BLYP gives Si3Sn (C2/m) a mean atomic volume of 25 Å3/atom.
GGA-PBEsol predicts that BaTiAs2S8 (P-3) has a mean atomic volume of 22 Å3/atom.
r2SCAN+D3(BJ) gives HfZr3Se6Te2 (P3m1) (-0.75% biaxial strain parallel to (0001)) a mean atomic volume of 26 Å3/atom.
vdW-DF-C09 predicts that SrMgYWO6 (Cm) has a mean atomic volume of 13 Å3/atom.
HSE gives NbMoCu6 (P4/mmm) a mean atomic volume of 13 Å3/atom.
HSE gives Zr3Ti5N4 (Imm2) a mean atomic volume of 14 Å3/atom.
PET-MAD-S 1.6+D3(BJ) (machine-learned potential) gives Rb2PbZnF6 (Fm-3m) (under an applied pressure of 2.5 GPa) a mean atomic volume of 17 Å3/atom.
vdW-DF3-opt1 gives ReRh2 (Cmcm) (under an applied pressure of 7.5 GPa) a mean atomic volume of 14 Å3/atom.
r²SCAN gives MgRhZn (Amm2) (+2% biaxial strain parallel to (100)) a mean atomic volume of 15 Å3/atom.
HSE predicts that Mg2AgInTe4 (I-42m) has a mean atomic volume of 34 Å3/atom.
r²SCAN predicts that Ag2TlBSe4 (I-4) has a mean atomic volume of 24 Å3/atom.
GGA-PBEsol gives NbZr5C6 (P-3m1) a mean atomic volume of 12 Å3/atom.
r2SCAN+D3(BJ) gives Na2TlNbO4 (I-42m) a mean atomic volume of 16 Å3/atom.
r²SCAN predicts that Al5Si (Cmmm) has a mean atomic volume of 15 Å3/atom.
PET-OMat-S (machine-learned potential) predicts that Pd2AgSn2 (P3m1) has a mean atomic volume of 20 Å3/atom.
r2SCAN+SOC gives Zn5S4Te (R3m) (at 3 GPa) a mean atomic volume of 20 Å3/atom.
r²SCAN gives Mg2ZnCdPt2O8 (Imm2) a mean atomic volume of 12 Å3/atom.
HSE predicts that InGa2AlSb4 (P-42m) (+1% biaxial strain parallel to (001)) has a mean atomic volume of 31 Å3/atom.
LDA gives Sr2PtZn (Amm2) a mean atomic volume of 26 Å3/atom.
r2SCAN+SOC gives AgNS3 (R3m) a mean atomic volume of 20 Å3/atom.
optPBE-vdW predicts that BaTi2O5 (C2) has a mean atomic volume of 13 Å3/atom. Measurements on it find a volume of 12.70 Å³/atom (293 K, diffraction).
LDA predicts that Au5SiP (P4/mmm) has a mean atomic volume of 17 Å3/atom.
Stillinger-Weber (force field) gives Cd3SeTe2 (P6_3mc) a mean atomic volume of 32 Å3/atom.
r²SCAN predicts that Pt2RhAl (P4/mmm) has a mean atomic volume of 14 Å3/atom.